With PET-OMAD-S (machine-learned potential), we obtain for InAlPAs (P3m1) (-0.8% (0001) biaxial strain) an average volume per atom of 23.8 Å³/atom.
With PBEsol, we obtain for L21 LuCu$_{2}$In (at p = 10 GPa) an average volume per atom of 15.5 Å³/atom. In experiments on LuCu2In (Fm-3m) at ambient pressure, the volume is 17.24 Å³/atom (diffraction).
Calculations on In$_{2}$GaAlSbAs$_{3}$ (Pmm2) with PBEsol yield an average volume per atom of 26.8 Å³/atom.
With LDA, we obtain for SnWO$_{5}$ (I4mm) an average volume per atom of 18.5 Å³/atom.
Calculations on Al (Fm-3m) with PET-MAD-S 1.6 (machine-learned potential) yield an average volume per atom of 15.9 Å³/atom. In experiments on it, the volume is 16.41 Å³/atom (diffraction).
With r²SCAN, we obtain for TaPbS$_{2}$ (P6$_{3}$/mmc) an average volume per atom of 21.9 Å³/atom.
Calculations on InAl$_{4}$P$_{5}$ (R3m) (ε_[0001] = -0.5%, uniaxial) with PBEsol yield an average volume per atom of 21.3 Å³/atom.
With PBEsol+D3(BJ), we obtain for elpasolite cesium lithium lanthanum chloride (at p = 1 GPa) an average volume per atom of 27.3 Å³/atom.
With r²SCAN, we obtain for Sc$_{3}$InGa$_{2}$N$_{6}$ (P3m1) an average volume per atom of 13.6 Å³/atom.
Calculations on InN (indium(III) nitride) (F$\bar{4}$3m) with PBE yield an average volume per atom of 16.3 Å³/atom. As measured, InN (P63mc) has a volume of 15.39 Å³/atom (diffraction).
Calculations on Cd2TeSe (Cm) (+3% uniaxial strain along [010]) with vdW-DF-cx yield an average volume per atom of 31.1 Å³/atom.
Calculations on GaYBN$_{3}$ (P3m1) with PBEsol yield an average volume per atom of 11.4 Å³/atom.
Calculations on CsLiPb$_{2}$Cl$_{6}$ (P4/mmm) (at p = 4.5 GPa) with PET-OMat-S (machine-learned potential) yield an average volume per atom of 31.2 Å³/atom.
With SevenNet-0 (machine-learned potential), we obtain for Ti$_{2}$MoN$_{3}$ (P$\bar{3}$m1) (at p = 3 GPa) an average volume per atom of 9.7 Å³/atom.
Calculations on tistarite (titanium sesquioxide) (+1% (10$\bar{1}$0) biaxial strain) with PBEsol yield an average volume per atom of 10.3 Å³/atom. Experiment gives unstrained Ti2O3 (R-3c) a volume of 10.44 Å³/atom (diffraction).
With PBE, we obtain for Sb$_{4}$Bi$_{3}$Cl$_{3}$ (C2/m) an average volume per atom of 33.5 Å³/atom.